{"compound": "NaAg16Hg6RuSi8O32", "space_group": "No. 5", "method": "r2SCANh", "average volume per atom [A^3/atom]": 14.1}
{"compound": "cesium zirconium titanium arsenide Cs4ZrTiAs4", "space_group": "No. 23", "method": "r2SCAN meta-GGA", "average volume per atom [A^3/atom]": 39.2}
{"compound": "Bi(TeO3)Cl", "space_group": "No. 62", "method": "r2SCAN+D4", "average volume per atom [A^3/atom]": 18.4}
{"compound": "Gd2MgO2Se2", "space_group": "No. 166", "method": "r2SCAN meta-GGA", "average volume per atom [A^3/atom]": 18.8}
{"compound": "intermetallic Na2MgPd2", "space_group": "No. 139", "method": "r2SCAN meta-GGA", "average volume per atom [A^3/atom]": 20.2}
{"compound": "Hf3TiGe7TcF32", "space_group": "No. 8", "method": "r2SCAN+rVV10", "average volume per atom [A^3/atom]": 14.9}
{"compound": "MgTi4C2N3", "space_group": "No. 194", "method": "r2SCAN meta-GGA", "average volume per atom [A^3/atom]": 10.0}
{"compound": "radium barium oxide Ra4BaO5", "space_group": "No. 166", "method": "r2SCAN+rVV10", "average volume per atom [A^3/atom]": 22.0}
{"compound": "zirconium cadmium nitride Zr36Cd18N19", "space_group": "No. 156", "method": "r2SCAN meta-GGA", "average volume per atom [A^3/atom]": 17.4}
{"compound": "cesium scandium indium telluride CsSc6In7Te14", "space_group": "No. 148", "method": "r2SCAN+rVV10", "average volume per atom [A^3/atom]": 30.9}
{"compound": "magnesium tantalum oxide Mg5Ta4O15", "space_group": "No. 158", "method": "HSE06 hybrid DFT", "average volume per atom [A^3/atom]": 10.8}
{"compound": "Ta8PdCu", "space_group": "P4/m", "system": "no spin", "method": "r2SCAN+rVV10", "average volume per atom [A^3/atom]": 17.1}
{"compound": "TaSiTe", "space_group": "No. 129", "method": "r2SCAN+rVV10", "average volume per atom [A^3/atom]": 21.0}
{"compound": "copper oxide Cu13O7", "space_group": "No. 2", "method": "r2SCAN+U", "average volume per atom [A^3/atom]": 12.7}
{"compound": "intermetallic LaSm2Co", "space_group": "No. 62", "method": "r2SCAN meta-GGA", "average volume per atom [A^3/atom]": 28.0}
{"compound": "ZnGaAl2SiN5", "space_group": "No. 4", "method": "HSE06 hybrid DFT", "average volume per atom [A^3/atom]": 10.5}
{"compound": "intermetallic Ba2In2Bi3", "space_group": "No. 12", "method": "r2SCAN+rVV10", "average volume per atom [A^3/atom]": 37.5}
{"compound": "rhombohedral KNbO3", "space_group": "No. 160", "method": "HSE06 hybrid DFT", "average volume per atom [A^3/atom]": 13.0, "lab value": "KNbO3 (P4mm): volume = 12.98 Å³/atom (diffraction)"}
{"compound": "UCo2AsN", "space_group": "No. 63", "method": "r2SCAN meta-GGA", "average volume per atom [A^3/atom]": 13.3}
{"compound": "magnesium telluride MgTe", "space_group": "No. 129", "method": "r2SCAN+rVV10", "average volume per atom [A^3/atom]": 31.4, "lab value": "MgTe (P63mc): volume = 32.42 Å³/atom (diffraction)"}
{"compound": "ScHf2Ge4VSe12", "space_group": "P3", "method": "r2SCAN+rVV10", "average volume per atom [A^3/atom]": 24.3}
{"compound": "La2BiInN2", "space_group": "P63mc", "method": "HSE06 hybrid DFT", "average volume per atom [A^3/atom]": 24.7}
{"compound": "Ni3Pt2Ga10", "space_group": "P4/mbm", "method": "r2SCAN meta-GGA", "average volume per atom [A^3/atom]": 15.7}
{"compound": "Na20Ag4Ge7RuSe28", "space_group": "P1", "method": "HSEsol", "average volume per atom [A^3/atom]": 25.1}
{"compound": "Cs2LiPO4", "space_group": "No. 36", "method": "r2SCAN meta-GGA", "average volume per atom [A^3/atom]": 17.7}
{"compound": "Zr2N2Po", "space_group": "No. 164", "method": "r2SCAN+rVV10", "average volume per atom [A^3/atom]": 17.3}
{"compound": "zinc aluminum sulfide Zn2Al2S5", "space_group": "No. 4", "method": "r2SCAN meta-GGA", "average volume per atom [A^3/atom]": 20.8}
{"compound": "lanthanum aluminum boride La2Al2B9", "space_group": "No. 139", "method": "r2SCAN meta-GGA", "average volume per atom [A^3/atom]": 12.2}
{"compound": "copper vanadium oxide CuVO4", "space_group": "No. 2", "method": "r2SCAN+U", "average volume per atom [A^3/atom]": 10.2}
{"compound": "Sc6Hf4C8Te", "space_group": "No. 10", "method": "r2SCAN meta-GGA", "average volume per atom [A^3/atom]": 15.3}
{"compound": "chalcopyrite Ga0.5Al0.5P", "method": "r2SCAN meta-GGA", "average volume per atom [A^3/atom]": 20.4}
{"compound": "NiAlO(AsO4)", "space_group": "No. 15", "method": "r2SCAN+U", "average volume per atom [A^3/atom]": 10.8}